Within r2SCAN meta-GGA, Na2CdGe (P63/mmc) is found to have a shear modulus of 23.4 GPa and a Young's modulus of 56 GPa.

Fe3O4 (No. 141) (transition: Curie) was studied in r²SCAN+U fit to orders, Monte Carlo, where its Curie temperature by the fit to orders equals 295 K. In experiments on Fe3O4 (magnetite, Fd-3m), the Curie temperature is 850 K (approximate).

KVTe2 (No. 164) was studied in r²SCAN+rVV10 (remark: the magnetic order is undecided), where its net magnetic moment equals 0.5 μB/atom.

TlI7 (No. 18) was studied in r²SCAN+rVV10, where its density equals 5.50 g/cm³ and its cohesive energy equals 1.74 eV/atom.

Within DFT (PBE), BaZnF4 (No. 140) is found to have a volume of 17 Å³/atom. As measured, BaZnF4 (Cmc21) has a volume of 14.81 Å³/atom (100 K, diffraction).

CsFeZrSe3 (No. 63) was studied in r²SCAN+rVV10, where its formation energy equals -1.3 eV/atom.

Within r²SCAN+rVV10, KTe (P-62m) is found to have a density of 3.31 g/cm³, an energy above competing phases of 22 meV/atom and a cohesive energy of 2.71 eV/atom.

Al3B2P5O20 (P21) was studied in r2SCAN meta-GGA, where its formation energy equals -2.7 eV/atom.

Ba2LuFe3O8 (No. 123) was studied in r²SCAN+U, where its formation energy equals -2.5 eV/atom.

Within r2SCAN meta-GGA, TlAgHg2Te4 (No. 121) is found to have a net magnetic moment of 0.0 μB/atom.

CsMnCrF6 (No. 74) was studied in DFT (PBE), where its density equals 3.88 g/cm³, its energy above competing phases equals -32 meV/atom and its cohesive energy equals 4.40 eV/atom. As measured, CsMnCrF6 (cubic, Fd-3m) has a density of 4.086 g/cm³ (X-ray density).

Cs2O (Pnnm) was studied in r2SCAN meta-GGA, where its density equals 4.75 g/cm³ and its cohesive energy equals 2.46 eV/atom. In experiments on Cs2O (CdCl2 type, R-3m), the density is 4.69 g/cm³ (pycnometric). In experiments on Cs2O (R-3m), the cohesive energy is 2.58 eV per atom (heats of formation).

Within DFT (PBE), RbAgHfTe3 (No. 63) is found to have a net magnetic moment of 0.0 μB/atom.

Li2SrTe2 (No. 164) was studied in DD-r²SCANH with spin-orbit coupling, where its theoretical band gap equals 3.5 eV.

wurtz-stannite Li2CdGeS4 was studied in HSEsol, where its theoretical least direct gap equals 3.45 eV, its density equals 3.27 g/cm³ and its energy above competing phases equals -11 meV/atom. As measured, it has an optical gap of 3.1 eV (diffuse-reflectance spectroscopy).

NaLiB2O4 (No. 146) was studied in r²SCAN+rVV10, where its theoretical band gap equals 5.4 eV.

Within r2SCAN meta-GGA, NaGeP (No. 198) is found to have a formation energy of -0.2 eV/atom.

(H3O)AlF4 (No. 12) was studied in r2SCAN meta-GGA, where its electronic permittivity by r2SCAN equals 1.90.

NiScF6 (No. 148) was studied in r²SCAN+U, where its formation energy equals -3.0 eV/atom.

CrN (No. 186) was studied in DFT (PBE), where its shear modulus equals 209 GPa and its Young's modulus equals 503 GPa. In experiments on CrN (B1-NaCl, Fm-3m), the Young's modulus is 400 GPa.

Within r²SCAN+D3, SiH2F2 (No. 14) is found to have a formation energy of -1.7 eV/atom.

RbK3Pd2C4 (No. 156) was studied in r²SCAN+rVV10, where its shear modulus equals 16 GPa and its Young's modulus equals 42 GPa.

Within DFT (PBE), La3Tb2Mg3 (No. 224) (remark: 4f moments left out) is found to have a net magnetic moment of 0.0 μB/atom.

Cs3NaPb8O18 (No. 12) was studied in r²SCAN+rVV10, where its density equals 7.61 g/cm³, its energy above competing phases equals 5 meV/atom and its cohesive energy equals 3.87 eV/atom.

Rb2CuMgF6 (No. 47) was studied in a test of r²SCAN's magnetic order (no splitting calculated), where its mean altermagnetic splitting in HSE06 equals 0.000 eV.

Sr2FeO3 (No. 71) was studied in r²SCAN+U, where its largest atomic moment equals 3.36 μB, its magnetisation equals 0.00 T and its lead of parallel spins over the best other order equals -80 meV per magnetic atom. Experiment gives Sr2FeO3 (phase not stated) an ordered moment of 3.1 μB (for Fe).

SrTm4C2O3 (No. 166) was studied in r2SCAN meta-GGA, where its volume equals 15 Å³/atom.

SrMo2O4 (No. 11) was studied in r²SCAN+U, where its density equals 5.64 g/cm³ and its energy above competing phases equals 29 meV/atom.

Na8Fe2O7 (No. 148) was studied in r2SCAN meta-GGA, where its volume equals 16 Å³/atom. Experiment gives Na8Fe2O7 (P21/c) a volume of 13.60 Å³/atom (diffraction).

Within r2SCAN meta-GGA, BaGaPbH (No. 156) is found to have a volume of 25 Å³/atom.

CH3I (No. 62) was studied in r²SCAN+D4, where its net magnetic moment equals 0.0 μB/atom.

Within r2SCAN meta-GGA, CaNiIn2 (No. 63) is found to have a bulk modulus of 64 GPa.